Calculations on Au4Si in I-42m (under uniaxial strain of -3% in the [110] direction) with HSE06 yield a density of states within about 0.2 eV of the Fermi level of 0.094 states/eV per atom, an energy relative to the unstrained cell of 2.293 meV/atom and a uniaxial stress, positive in tension of -1.426 GPa.

With HSE06+D3(BJ), we obtain for VSn2Se6 in R-3 (remark: not the ground state; doubtful) a computed band gap of 0.00 eV.

Calculations on WNbGeSi3 in P4/mmm with MS-B86bl yield a formation energy of -0.32 eV/atom.

Calculations on sphalerite-type CdSe (under uniaxial strain of -3% in the [111] direction) with MN15 yield a computed smallest direct gap of 2.399 eV. In experiments on unstrained CdSe (sphalerite, F-43m), the band gap is 1.7 eV (300 K, direct).

Calculations on Ba2Li3Ge in R-3m with SCAN+rVV10 (remark: doubtful: it relaxed to a cell whose proportions differ from the given one's by over 8%) yield a density of states within about 0.2 eV of the Fermi level of 1.053 states/eV per atom.

With AK13, we obtain for cubic CaSiO3 perovskite in Pm-3m a mean electronic relative permittivity of 3.481, a long-wavelength refractive index (mean over directions) of 1.866 and a birefringence (extraordinary less ordinary index) of 0.000. Experiment gives CaSiO3 (phase not stated) a refractive index of 1.62. Experiment gives CaSiO3 (wollastonite, triclinic, P-1) a size of the birefringence of 0.014 (at 589 nm, natural mineral).

Calculations on IrNiGe4 in P4/mmm with r2SCAN yield a formation energy of -0.17 eV/atom.

With PBEsol, we obtain for C54 TiGe2 (under uniaxial strain of -0.5% in the [001] direction) a volume of 15.5 Å³/atom. As measured, unstrained TiGe2 (Fddd) has a volume of 15.97 Å³/atom (diffraction).

With r²SCAN+SOC, we obtain for NaPt2S3 in R-3m a formation energy of -0.73 eV/atom.

With PBEsol, we obtain for AgBiW2O8 in I-4 a bulk modulus of 88 GPa.

Calculations on AlB2-type ScB2 in P6/mmm (+0.8% biaxial strain in the (0001) plane) with HSE06 (remark: without LO-TO splitting) yield a highest zone-center phonon frequency of 805 cm-1.

With PET-OMAD-S (machine-learned potential), we obtain for NbZr3C2N2 in Cmmm (remark: without LO-TO splitting) a highest zone-center phonon frequency of 620 cm-1.

Calculations on ordered ZnS0.5Se0.5 in P3m1 ((0001)-plane biaxial strain: +1%, cell clamped out of plane) with r2SCAN yield a computed smallest direct gap of 2.041 eV.

Calculations on Li4TiSnN4 in C2/m with PBEsol yield a volume of 9.4 Å³/atom.

Calculations on ZrMo2VSi4 in Pmm2 with PET-MAD-S 1.6 (machine-learned potential) yield a shear modulus (Hill average) of 58.02 GPa, a Young's modulus (Hill average) of 154.4 GPa, a Poisson's ratio (Hill average) of 0.331, a longitudinal speed of sound in a polycrystal of 6.105 km/s, a transverse speed of sound in a polycrystal of 3.071 km/s and an elastic Debye temperature of 415.2 K.

Calculations on AlB2N3 in Cmc2_1 ((001) biaxial strain, ε = +1%) with r2SCAN (remark: without LO-TO splitting) yield a highest zone-center phonon frequency of 1107 cm-1.